Computed values

| Crystal | Symmetry | System | Theory | Remark | Result | expt. |
|---|---|---|---|---|---|---|
| orthorhombic Mn1 Rb2 S2 | Ibam | Bi_{Mn}, 1-in-6 replacement | PW91 | not the ground state | total magnetic moment per cell 26 μ_B; highest spin moment of any atom 4.372 μ_B | - |
| hexagonal Ga2 Se1 Te1 | P6_3mc | free-standing 2D crystal, 1 monolayer | r²SCAN+D3(BJ) | - | calculated band gap Eg 1.72 eV | GaTe0.5Se0.5 (alloy, monoclinic, C2/m): band gap 1.8 eV (nanostructure, photoluminescence) |
| monoclinic SeS (selenium monosulfide) | C2 | - | vdW-DF-cx | - | atomic volume 22.5 A^3/atom | - |
| orthorhombic Mg1 Sb2 Si1 | Pna2_1 | (010)-oriented surface, 13.5-Å-thick slab | r²SCAN | - | ionization potential (IP) 5.11 eV | - |
| T2-MgAl2C2 | P-3m1 | (10-11) surface, 5.2 Å film | PW91 | - | electron affinity 2.21 eV | - |
| rhombohedral C2 V1 Zr1 | R-3m | (11-20)-oriented surface, 7.8-Å-thick slab | r²SCAN | - | vacuum work function 3.52 eV | - |
| Al1 Ga1 S1 Se1 | - | free-standing 2D crystal | HSE06 | doubtful: it includes the strain energy of another functional's geometry | mixing enthalpy ΔH_mix with respect to Al2SeS and Ga2SeS in the same 2D structure -23.22 meV per atom | - |
| Sr2ZrTiO6 | Fm-3m | - | LDA | - | ε(0) 321.9 | - |
| tetradymite (Bi2Te2S) | - | - | LDA (VWN) | doubtful: the gap is so narrow that the bands may be inverted | me* 0.07 mₑ | - |
| CsTlI2 | P-3m1 | (10-10) surface, 13.5 Å film | PBE | - | surface formation energy 0.08 J/m^2 | - |
| tetragonal Al1 Cr1 Mo1 | I4mm | - | PBE | doubtful; without LO-TO splitting | highest phonon wavenumber at q = 0 (without LO–TO splitting) 350 1/cm | - |
| 2H-silicon carbide | - | (10-10)-oriented surface, 13.4 Å slab, dangling bonds saturated with H | r²SCAN+rVV10 | doubtful: it includes the strain energy of another functional's geometry | E_surf with the bulk solid and H2 molecules as reference states 0.176 J/m^2 | - |
| rhombohedral Cd1 Hg1 S1 Te1 | R3m | - | PBEsol | - | ΔHf -0.26 eV atom⁻¹ | - |
| rhombohedral Cu1 Ir1 | R-3m | (11-20)-oriented surface, 4.0-Å-thick slab | PBEsol | - | density of states within about 0.2 eV of the Fermi energy 1.146 states/eV per atom | - |
| monoclinic KO3Cl | - | (010)-oriented surface, 8.4-Å-thick slab | r²SCAN | - | mean NN distance 1.729 angstrom; geometric slab thickness excluding atomic radii 7.811 angstrom; smallest interatomic separation 1.474 angstrom | - |
| CuInO2 | R3m | (11-20) surface, 3.5 Å film | vdW-DF-cx | - | electron affinity 4.49 eV | - |
| orthorhombic Hf1 Nb1 O12 Pb4 Ti2 | Amm2 | - | PBE | doubtful | density of states within about 0.4 eV of the Fermi energy 0.195 states/eV per atom | - |
| rhombohedral Mg1 O2 Zn1 | R-3m | (11-20)-oriented surface, 5.9-Å-thick slab | LDA | - | surface formation energy 2.06 J/m^2 | - |
| zuktamrurite (iron diphosphide) | - | (010)-oriented surface, 16.8-Å-thick slab | PBEsol | doubtful | ionization potential (IP) 5.24 eV | - |
| monoclinic C8 Ta1 Ti6 W1 | P2/m | - | GFN1-xTB (tight binding) | - | vt (polycrystal) 4.394 km/s; Debye temperature from elastic wave velocities 687.9 K | - |
| Hf1 S1 Se1 | - | I_{S} in a sheet, dopant: I, 14.3% | RPBE | doubtful | total magnetic moment per cell 0.331 μ_B; highest spin moment of any atom 0.029 μ_B | - |
| Heusler Co2MnGa | Fm-3m | - | PBE | - | calculated band gap Eg 0.00 eV | band gap 0 eV (L2_1 full Heusler, metallic, no gap) |
| orthorhombic Ge2 Ni1 Pt1 | Pmn2_1 | (100)-oriented surface, 3.6-Å-thick slab | PBEsol | - | surface formation energy 1.18 J/m^2 | - |
| rhombohedral ZnSnN2 (zinc tin nitride) | R3m | (11-20)-oriented surface, 6.8-Å-thick slab | PBE | - | surface formation energy 1.15 J/m^2 | - |
| InAlO2 | P63/mmc | neutral In vacancy, 32-atom cell, from the pure elements | PBEsol | - | ΔEf 2.59 eV | - |
| zinc-blende SiGe | - | (110)-oriented surface, 9.9 Å slab, dangling bonds saturated with H | WC | - | ionization potential (IP) 4.52 eV | - |
| orthorhombic Ge2 Nb1 Si2 W1 | Amm2 | - | MACE-MPA-0 (machine-learned potential) | - | lowest optical phonon frequency at Γ (imaginary shown as negative) 128.1 1/cm | - |
| Ge2Si | P3m1 | - | r²SCAN | doubtful: it includes the strain energy of another functional's geometry | ΔHf 0.02 eV atom⁻¹ | - |
| orthorhombic O8 Pb1 Sn3 | Cmmm | (010)-oriented surface, 6.8-Å-thick slab | SevenNet-0 (machine-learned potential) | - | surface formation energy 0.68 J/m^2 | - |
| monoclinic Fe1 S2 Se2 Ti2 | C2/m | (001)-oriented surface, 15.7-Å-thick slab | PBEsol | doubtful | density of states within about 0.2 eV of the Fermi energy 0.528 states/eV per atom | - |
| CoSi2 | I4/mmm | Ge substituting for Si, under +1% of biaxial strain in the (001) plane, 1 in 16 | PBEsol | - | energy of substitution 0.71 eV | - |
| calcite-type gallium borate | R-3c | - | HSE06@PBE | - | calculated largest gap near EF 5.579 eV; calculated electronic gap between occupied and empty levels 5.579 eV | - |